r²SCAN run on CoCrO4 (cobalt chromate) in Cmcm finished: average volume per atom = 11.6 Å3/atom [measured: volume = 11.92 Å³/atom (diffraction)]
PBE run on CsWCl6 (cesium hexachlorotungstate(V)) in C2/c finished: average volume per atom = 32.6 Å3/atom [measured: volume = 28.68 Å³/atom (diffraction)]
r2SCAN+rVV10 run on CsCdCl3 (cesium cadmium chloride) in P4/mmm finished: average volume per atom = 28.4 Å3/atom [measured: CsCdCl3 (P63/mmc): volume = 29.21 Å³/atom (diffraction)]
r²SCAN run on CaMg5Te2O12 in P1 finished: average volume per atom = 11.6 Å3/atom
r2SCAN+rVV10 run on RbDyS2 in R-3m finished: average volume per atom = 26.9 Å3/atom [measured: volume = 27.22 Å³/atom (293 K, diffraction)]
PBE run on Ni3Si2P2 in C2/m finished: average volume per atom = 13.0 Å3/atom
r²SCAN run on RbAgUS3 in Cmcm finished: average volume per atom = 26.5 Å3/atom [measured: volume = 25.76 Å³/atom (153 K, diffraction)]
r2SCAN+rVV10 run on GdCoC2 in Amm2 finished: average volume per atom = 12.1 Å3/atom